Computed values

Crystal	Symmetry	System	expt.	Method	Remark	Theoretical bandgap energy [eV]
Zr2Ir	I4/mcm	biaxially strained by -0.5% in the (001) plane	unstrained Zr2Ir (I4/mcm): band gap 0 eV (a metal, no gap)	DFT-PBEsol	-	0.00
CrPS4 (chromium phosphorus tetrasulfide)	C2/m	-	optical gap 1.4 eV (optical absorption edge)	RPBE	-	0.67
cubic GeTe	Fm-3m	-	GeTe (amorphous): optical gap 0.7 eV (298 K, Tauc gap)	GW (G₀W₀@PBE)	doubtful: the step to a band edge, which was taken from another method's bands, may not hold here	0.35
AlB3N4	Imm2	at a pressure of 1.5 GPa	-	HSE06@PBE	-	4.61
h-BN-type magnesium monoxide	-	-	MgO (rock salt, Fm-3m): band gap 7.83 eV	PW91	-	3.15
SiGe	Pmm2	-	Si0.5Ge0.5 (alloy, amorphous): optical gap 1.45 eV (film, hydrogenated a-Si,Ge:H, about 50 at.% Ge, glow discharge, Tauc plot)	rev-vdW-DF2	-	0.36
SnSiC2	P-4m2	+0.8% uniaxial strain along [100]	-	DFT-HSE06	-	1.98
cubic calcium titanium trioxide	-	-	CaTiO3 (perovskite, Pnma): band gap 3.5 eV (approximate)	DFT-HSE06	-	3.27